1. Pb3Fe2Ge4O14 (P321, No. 150): r2SCAN meta-GGA net moment 0.00 μB per atom
2. Si2CN4 (Aea2, No. 41), +2.4% biaxial strain in (001), no Poisson relaxation: DFT (PBEsol) mean distance to the nearest neighbour 1.516 Å, shortest distance from Si to its first shell of neighbours 1.728 Å, longest distance from Si to its first shell of neighbours 1.767 Å
3. Ni4Si3Ge (Pm), -2.4% biaxial strain in the (010) plane: DFT-LDA density of states within about 0.2 eV of the Fermi level 0.245 states/eV per atom
4. In3SbP2 (I-4m2, No. 119), -1% biaxial strain parallel to (110): WC energy relative to the unstrained cell 1.197 meV/atom, mean in-plane stress, positive in tension -0.718 GPa
5. Hg4Zn4S5Se3 (Cm, No. 8): Stillinger-Weber (force field) shear modulus (Hill average) 25.70 GPa, Young's modulus (Hill average) 68.58 GPa, Poisson's ratio (Hill average) 0.334, longitudinal speed of sound in a polycrystal 4.000 km/s, transverse speed of sound in a polycrystal 1.997 km/s, elastic Debye temperature 232.8 K
6. SrSnS3 (Pnma, No. 62): DFT (PBEsol) volume 22.2 Å³ per atom
7. WC-type HfS: DFT (PBEsol) shear modulus (Hill average) 103.1 GPa, Young's modulus (Hill average) 256.9 GPa, elastic constant C11 254.7 GPa, elastic constant C12 105.5 GPa, elastic constant C13 123.4 GPa, elastic constant C33 313.0 GPa
8. ZrTiNbN3 (I4mm, No. 107), +1% biaxial strain parallel to (001): DFT (PBE) computed band gap 0.00 eV
9. WMoTe4, freestanding sheet: r2SCAN meta-GGA lowest optical phonon at the zone centre (negative if imaginary) 74.46 cm⁻¹
10. cubic SrTiO3 (Pm-3m, No. 221), uniaxially strained by +1.6% along [111], zero transverse strain: DFT (PBE) computed smallest direct gap 2.163 eV [experiment: unstrained SrTiO3 (perovskite, Pm-3m): smallest direct gap = 3.75 eV (ellipsometry)]
11. dhcp Au, -1.5% axial strain in the [0001] direction: RPBE (remark: doubtful: the k-mesh, or the interpolation on it, may be too coarse) density of states within about 0.2 eV of the Fermi level 0.293 states/eV per atom
12. zinc-blende CdSe (F-43m), at 6 GPa: PET-OMAD-S (machine-learned potential) (remark: without LO-TO splitting) top optical phonon 197 cm⁻¹ [experiment: CdSe (zincblende, F-43m) at ambient pressure: zone-centre TO phonon = 169 cm⁻¹ (300 K)]
13. In4Ga2P3As3 (Cm): PBE+D3(BJ) (remark: doubtful: it includes the strain energy of another functional's geometry) energy of formation -0.23 eV per atom
14. GeSc2Se2Te2 (I-4m2, No. 119): PET-OMat-S (machine-learned potential) energy of formation -0.98 eV per atom
15. Hf3ZrO8 (P-4m2, No. 115), +1.2% biaxial strain parallel to (001): PET-OMAD-S (machine-learned potential) volume 11.1 Å³ per atom
16. FeCoPt2 (Cmmm, No. 65): DFT (PBEsol) density of states within about 0.2 eV of the Fermi level 0.903 states/eV per atom, mean Fermi velocity 3.302 10⁵ m/s, spin polarisation near the Fermi level -59.10 %, largest spin moment on one atom 3.087 μB
17. VAsBr, sheet, +3% biaxial strain in its plane: DFT (PBE) (remark: doubtful: the smearing may have much effect on the result) largest spin moment on one atom 0.498 μB
18. BiAl3O6 (Pm, No. 6): MACE-MPA-0 (machine-learned potential) volume 12.3 Å³ per atom
19. KCdSb (P4/nmm, No. 129): DFT (PBE) volume 32.8 Å³ per atom
20. PtSSe, freestanding sheet: DFT (PBEsol) (remark: doubtful) ionization potential 5.63 eV
21. C, sheet, +1% uniaxial strain in its plane, at right angles to a shortest lattice vector: AIREBO (force field) (remark: without LO-TO splitting) top optical phonon 1788 cm⁻¹
22. YScN2 (P-4m2): MACE-MPA-0+D3(BJ) (machine-learned potential) volume 16.1 Å³ per atom
23. InScO3 (C2/m, No. 12): HSE06 hybrid DFT computed band gap 4.59 eV
24. Ti4CN3 (C2/m, No. 12): LAK (remark: doubtful: it includes the strain energy of another functional's geometry) energy of formation -1.61 eV per atom
25. NbCrC (P3m1, No. 156): SevenNet-l3i5 (machine-learned potential) (remark: without LO-TO splitting) top optical phonon 561 cm⁻¹
26. anticotunnite Na2S: r2SCAN meta-GGA computed band gap 2.98 eV
27. Ga2Al2NP3 (Pm, No. 6): DFT (PBE) energy of formation -0.41 eV per atom
28. In3PAs2 (I-4m2): PBE+D3(BJ) energy of formation -0.19 eV per atom
29. BaCaAl7Ga (P2, No. 3), -2% biaxial strain parallel to (010): DFT (PBE) lattice constant a 6.199 Å, lattice constant b 6.463 Å, lattice constant c 6.301 Å, density 3.283 g/cm³, mean distance to the nearest neighbour 2.768 Å, shortest distance from Ca to its first shell of neighbours 3.339 Å
30. InGa2Al2Sb5 (R3m, No. 160): PET-OMat-S (machine-learned potential) volume 31.4 Å³ per atom
31. AlB2-type NbB2 (P6/mmm, No. 191), at a pressure of 5 GPa: DFT (PBE) change in volume -1.670 %
32. Re3B (Cmcm, No. 63): MACE-MPA-0 (machine-learned potential) energy of formation -0.22 eV per atom